First-principles data

rigid-ion Morse (force field) predicts that Li4SiGeO6 (Cm) has an arithmetic mean of the Voigt and Reuss shear moduli of 34.69 GPa, an E_Hill of 89.55 GPa, a highest Gamma-point phonon wavenumber of the calculated cell of 930.3 cm-1 and an E_mix (ref. Li2GeO3 and Li2SiO3, both Cmc21) of 3.099 meV/atom.
r2SCAN meta-GGA predicts that a N atom occupying a S lattice site in trigonal Mg2Zn2SSe3 (P3m1) (site fraction 1/4) has a ΔE_sub of 3.57 eV.
DFT (PBE) predicts that a sheet of ZnGeCl6 has an electron affinity χ of 5.19 eV.
DFT (PBE) gives the (001) face of monoclinic Ni3Sn4 (C2/m) (10.2 Å thick layer) a surface energy γ of 0.86 J/m².
DFT-LDA gives rhombohedral Ag3Ga (R-3m) a DOS near E_F (about ±0.4 eV) of 0.328 states/eV per atom.
DFT (PBE) gives monoclinic MgHfTa2O8 (C2) a calculated widest gap in the density of states around E_F of 3.910 eV and a calculated occupied-unoccupied gap of 3.910 eV.
DFT (PBE) gives the (10-10) face of wurtzite LiCl (3.4 Å thick layer) an ionization potential of 7.61 eV.
WC predicts that a neutral O monovacancy in hexagonal Cs6AuCuO2 (P-6m2) (supercell size: 30 atoms) has a net magnetic moment of the simulation cell (spin only) of 0.020 μB and a maximum local spin moment of 0.001 μB.
PET-OMat-S+D3(BJ) (machine-learned potential) gives the (10-10) face of hexagonal-diamond Ge (6.9 Å film with H-terminated surfaces) a surface formation energy with respect to the bulk and H2 molecules of 0.386 J/m².
DFT (PBEsol) predicts that orthorhombic In4PSbAs2 (Pmm2) has a ρ of 5.457 g cm⁻³, a mean distance to the closest neighbouring atom of 2.617 Å, a unit cell dimension a of 4.341 Å, a lattice parameter b of 8.717 Å, a c lattice constant of 6.127 Å and a mean bond length at the Sb site for 4-fold coordination of 2.789 Å.
r2SCAN meta-GGA gives MgZnSiO4 (Imma) a unit cell dimension a of 5.618 Å, a lattice parameter b of 5.757 Å and a c lattice constant of 8.474 Å.
r2SCAN meta-GGA gives trigonal BaSb2O6 (P-31m) an average volume per atom of 15.8 Å^3/atom. Measurements on BaSb2O6 (P-31m) find a volume of 15.59 Å³/atom (294 K, diffraction).